Calculations on CuInO2 (P3m1, trigonal) (pressurized to 4 GPa) with GGA-PBE yield a lattice parameter along the a axis of 3.443 angstrom, a unit-cell edge length c of 5.336 angstrom, a crystal density of 6.377 g/cm³, an average nearest-neighbor distance of 2.064 angstrom and a mean distance between the indium site and the 4 closest atoms of 2.122 angstrom. Calculations on a two-dimensional (2D) nanosheet of S2V (uniaxial strain of -0.75% parallel to the shortest primitive vector) with GGA-PBE yield a maximum local spin moment of 0.928 μ_B, a ΔE vs. the undeformed cell of 0.527 meV/atom and a uniaxial membrane stress (negative in compression) of -0.693 N/m. With GGA-PBEsol, we obtain for LaBiAl2O6 (Imm2) (remark: doubtful) a hole effective mass (harmonic mean over directions) of 1.484 m0. With GGA-PBE, we obtain for GeSe8SiSn2 (Cmm2, orthorhombic) (remark: doubtful: it includes the strain energy of another functional's geometry) a formation energy from the elements of 0.00 eV per atom. With GGA-PBEsol, we obtain for CO4Si (P21, monoclinic) a conduction-band effective mass of 0.59 m0. Calculations on MnS2Se2W (P3m1, trigonal) with rev-vdW-DF2 yield a volume of 18.4 Å3/atom. Calculations on LuO3Y (P3m1, trigonal) with MS2 yield a theoretical direct band gap of 4.624 eV. Calculations on NiO (Cmc21, orthorhombic) with GGA-PBE yield a volume of 10.9 Å3/atom. Measurements on NiO (Fm-3m) find a volume of 9.08 Å³/atom (diffraction). Calculations on AlAs2In5P4 (P3m1, trigonal) (-1% biaxial strain parallel to (0001)) with HSE06@PBE yield a theoretical band-gap energy of 1.13 eV. With PW91, we obtain for O2Sn (P63/mmc, hexagonal) a volume of 30.6 Å3/atom. In experiments on O2Sn (P42/mnm), the volume is 11.91 Å³/atom (diffraction). Calculations on N5Sc3Y2 (C2/m, monoclinic) (+3% biaxial strain parallel to (100)) with r²SCAN yield a lattice parameter along the a axis of 10.95 angstrom, a lattice parameter b of 3.408 angstrom, a unit-cell edge length c of 8.361 angstrom, a crystal density of 4.745 g/cm³, an average nearest-neighbor distance of 2.258 angstrom and a minimum first-shell coordination distance d_min of N of 2.179 angstrom. Calculations on Cs2NaYCl6 (Fm-3m) (on the lattice of Cs2NaLaCl6) with GGA-PBEsol yield a conduction-band effective mass of 1.60 m0.